First-principles data

Task: estimate the DFT (r2SCAN) result for orthorhombic Ta3CoRu2 (Cmmm, no. 65).
Answer: mean Bader effective charge Q_B of Ta 1.08 e, mean Bader effective charge Q_B of Co -0.68 e and mean Bader effective charge Q_B of Ru -1.27 e

Task: estimate the DFT (r2SCAN) result for SrCa2BN3 (P4/mmm).
Answer: ΔE(VB1–VB2) 0.00 eV

Q: What does DFT (r2SCAN) give for orthorhombic YZnGa (Immm, no. 71)?
A: The principal component of the electric field gradient at the yttrium site is -2.09 ×10²¹ V/m², the quadrupole asymmetry parameter for yttrium is 0.14, the principal component of the electric field gradient at the zinc site is 7.08 ×10²¹ V/m², the quadrupole asymmetry parameter for zinc is 0.17, the Zn quadrupolar coupling magnitude is 20.9 MHz and the frequency of the uppermost Zn NQR line is 6.23 MHz.

Task: estimate the r2SCAN+U result for orthorhombic Li2NiMn2O6 (Cmce, no. 64).
Answer: mass per unit volume 4.27 g/cc

Q: What does DFT (r2SCAN) give for triclinic Bi4Cu3V2O14 (P-1, no. 2)?
A: The B/G is 1.89, the v_l is 3.75 km s⁻¹, the shear-wave speed c_s is 2.09 km s⁻¹, the average speed of sound is 2.33 km s⁻¹, the T_Debye is 291 K and the minimum phonon thermal conductivity is 0.78 W/(m·K).

Q: What does r2SCAN+U give for trirutile-type lithium hexafluoromolybdate(IV)?
A: The nearest-neighbour Mo–F distance is 1.95 Å and the nearest-neighbour Li–F distance is 2.00 Å.

Task: estimate the DFT (r2SCAN) result for La2MgPd4Sn3 (P-4m2).
Answer: maximum ρλ over the transport axes 32.9 ×10⁻¹⁶ Ω m²

Task: estimate the r2SCAN+U+rVV10 result for NiTcBr6 (P-31m).
Answer: principal component of the electric field gradient at the nickel site 0.197 ×10²¹ V/m², quadrupole asymmetry parameter for nickel 0.12, Ni quadrupolar coupling magnitude 0.771 MHz, frequency of the uppermost Ni NQR line 0.387 MHz, principal component of the electric field gradient at the technetium site -0.04 ×10²¹ V/m² and quadrupole asymmetry parameter for technetium 0.08

Task: estimate the hybrid DFT (HSE06) result for rhombohedral sodium lanthanum sulfide (NaLaS2) (R-3m, no. 166).
Answer: calculated band gap E_g 3.33 eV

Task: estimate the r2SCAN+rVV10 result for tetragonal LiAgHgI4 (I-4, no. 82).
Answer: elastic stiffness constant C11 21.2 GPa, elastic stiffness constant C12 16.3 GPa, elastic stiffness constant C13 14.3 GPa, elastic stiffness constant C33 20.7 GPa, elastic stiffness constant C44 8.2 GPa and elastic stiffness constant C66 9.4 GPa

Task: estimate the DFT (r2SCAN) result for orthorhombic MgRu3B4 (Cmcm, no. 63).
Answer: mean Bader effective charge Q_B of Mg 1.65 e, mean Bader effective charge Q_B of Ru -0.30 e and mean Bader effective charge Q_B of B -0.19 e

Q: What does DFT (r2SCAN) give for orthorhombic ScPdPtAg (Pmmm, no. 47)?
A: The lightness (L*) is 83, the colour parameter a* is 0.00, the CIELAB b* is 0.00 and the metric chroma C*_ab is 1.

Q: What does r2SCAN+rVV10 give for tetragonal indium antimonide (InSb) (P42/mnm, no. 136)?
A: The In 5s orbital occupancy per atom is 1.1, the VBM-referenced center of mass of the occupied In 5s partial DOS is -5.85 eV, the In 5p orbital occupancy per atom is 1.8, the Sb 5s orbital occupancy per atom is 1.5, the VBM-referenced center of mass of the occupied Sb 5s partial DOS is -9.27 eV and the Sb 5p orbital occupancy per atom is 3.5.

Q: What does r2SCAN+rVV10 give for monoclinic CsRb2AlS3 (C2/m, no. 12)?
A: The mean Bader atomic volume of cesium is 39.3 Å3, the mean Bader atomic volume of rubidium is 28.9 Å3, the mean Bader atomic volume of aluminum is 5.3 Å3 and the mean Bader atomic volume of sulfur is 38.9 Å3.

Q: What does DFT (r2SCAN) give for triclinic Y13Co2 (P-1, no. 2)?
A: The N(E_F) is 1.02 per eV per atom.

Q: What does DFT (r2SCAN) give for orthorhombic chromium diantimonide (CrSb2) (Pnnm, no. 58)?
A: The relative change in magnetic moment per unit volumetric strain, (dM/M)/(dV/V) is 0.93 and the inverse volume compressibility is 66.5 GPa.
Measurements on CrSb2 (I4/mcm) find a bulk modulus of 77 GPa (synchrotron powder XRD in a diamond anvil cell).

Q: What does DFT (r2SCAN) give for rhombohedral CdZnIn4O8 (R3m, no. 160)?
A: The m* of holes parallel to the (001) plane is 4.5 mₑ and the m_h* (∥ c) is 3.0 mₑ.

Q: What does DFT (r2SCAN) give for orthorhombic LaAgSi2 (Cmcm, no. 63)?
A: The atomic volume is 20.5 Å³/atom.

Q: What does DFT (r2SCAN) give for rhombohedral LiB2AsO6 (R-3, no. 148)?
A: The atomic volume is 8.7 Å³/atom.

Task: estimate the r2SCAN+U+rVV10 result for monoclinic FeAmI6 (C2/m, no. 12).
Answer: magnetic moment per atom 0.12 Bohr magnetons per atom

Q: What does r2SCAN+rVV10 give for C14H11FN2OS (P-1)?
A: The formation energy is -0.15 eV per atom.

Task: estimate the DFT (r2SCAN) result for BaCa2RhO5 (Immm).
Answer: B/G 1.80, v_l 6.53 km s⁻¹, shear-wave speed c_s 3.69 km s⁻¹, average speed of sound 4.10 km s⁻¹, T_Debye 510 K and minimum phonon thermal conductivity 1.3 W/(m·K)

Q: What does DFT (r2SCAN) give for orthorhombic La3InAl (Cmcm, no. 63)?
A: The magnetic moment per atom is 0.00 Bohr magnetons per atom.

Task: estimate the r2SCAN+U+rVV10 result for tetragonal MnSn2Cl6 (P42/mnm, no. 136).
Answer: absolute local spin moment on Mn including SOC 4.49 μ_B

Task: estimate the DFT (r2SCAN) result for CaRh3ZnSi (P-6m2).
Answer: calculated band gap E_g 0.00 eV

Task: estimate the DFT (r2SCAN) result for tetragonal NbIr4Zn3 (P4/mmm, no. 123).
Answer: 450 nm reflectance 58 %, 550 nm reflectance 51 %, 633 nm reflectance 48 % and 650 nm reflectance 48 %

Task: estimate the hybrid DFT (HSE06) result for tetragonal BaCdAsF (P4/nmm, no. 129).
Answer: calculated lowest direct bandgap 1.65 eV and calculated E_g (with SOC) 1.56 eV

Q: What does DFT (r2SCAN) give for tetragonal ScRhAuZn (I-4m2, no. 119)?
A: The nearest-neighbour Rh–Zn distance is 2.78 Å, the nearest-neighbour Sc–Au distance is 2.78 Å and the nearest-neighbour Sc–Rh distance is 2.78 Å.

Q: What does DFT (r2SCAN) give for tetragonal La4Ga2O (I4/mmm, no. 139)?
A: The mean Bader effective charge Q_B of La is 1.30 e, the mean Bader effective charge Q_B of Ga is -1.88 e and the mean Bader effective charge Q_B of O is -1.44 e.

Q: What does hybrid DFT (HSE06) give for triclinic Ca2Al3O6F (P-1, no. 2)?
A: The calculated band gap E_g is 6.31 eV.

Q: What does r2SCAN shifted to the HSE06 gap give for Li2CaNb2O7 (Imm2)?
A: The refractive index for 589 nm light polarised parallel to the a-axis is 2.12, the refractive index along the b axis at 589 nm is 2.15 and the refractive index for 589 nm light polarised parallel to the c-axis is 2.08.

Q: What does DFT (r2SCAN) give for orthorhombic YPtGe2 (Cmcm, no. 63)?
A: The N(E_F) is 0.29 per eV per atom.